Computed values

r²SCAN+D4 run on P-gold(I) bromide, uniaxial strain ∥ [100]: -4.5% finished: lowest ω_opt(Γ) (< 0 if imaginary) = 18.63 cm^-1
PET-OMAD-S (machine-learned potential) run on β-GaInO3, uniaxial strain ∥ [010]: -1.5% finished: mean atomic volume = 12 Å³ per atom [experiment: unstrained GaInO3 (P63/mmc): volume = 11.42 Å³/atom (diffraction)]
r2SCAN run on 2H-SSeW (P63mc, #186), at 1 GPa finished: computed direct gap Eg,dir = 1.785 eV [experiment: SSeW (alloy, P63/mmc): optical gap = 1.77 eV (1 layer, micro-photoluminescence peak)]
AM05 run on bcc cobalt finished: mean atomic volume = 10 Å³ per atom [experiment: Co (Fm-3m): volume = 11.17 Å³/atom (diffraction)]